DFT results

* NiPdIn2 in Pmmm, Pmmm order: DFT (PBEsol) atomic volume 16.1 Å^3/atom
* Ag2HgSnSTe3 in Cm: PET-OMat-S (machine-learned potential) atomic volume 32.3 Å^3/atom
* Hf4Ru3Zn in P4/mmm: SevenNet-l3i5 (machine-learned potential) atomic volume 17.4 Å^3/atom
* Ti2FePt9 in P4/mmm: DFT (r2SCAN) (remark: not the ground state) atomic volume 14.9 Å^3/atom
* Sr2PtIn3Ga4 in P-4m2: hybrid DFT (HSE06) atomic volume 23.6 Å^3/atom
* Pt2PbSi2 in P63/mmc: hybrid DFT (HSE06) atomic volume 18.3 Å^3/atom
* titanium monoxide in P-62m: DFT (PBEsol) atomic volume 10.1 Å^3/atom [measured: TiO (Fm-3m): volume 9.11 Å³/atom (diffraction)]
* Hf5PbSe8 in C2/m, +1% biaxial strain in the (100) plane: rVV10 atomic volume 24.4 Å^3/atom
* Tl2MnSnTe4 in I-42m: MACE-MPA-0 (machine-learned potential) atomic volume 34.3 Å^3/atom [measured: volume 31.72 Å³/atom (175 K, diffraction)]
* C10H10Cl4N2Pt in C2/m, at 2 GPa: r²SCAN+D3(BJ) atomic volume 10.6 Å^3/atom [measured: C10H10Cl4N2Pt (C2/m) at ambient pressure: volume 11.74 Å³/atom (173 K, diffraction)]
* IrRhCoCu in P3m1, spins parallel: DFT-LDA atomic volume 12.3 Å^3/atom
* BaCaAl4Se4Te4 in C222: DFT (r2SCAN) atomic volume 31.1 Å^3/atom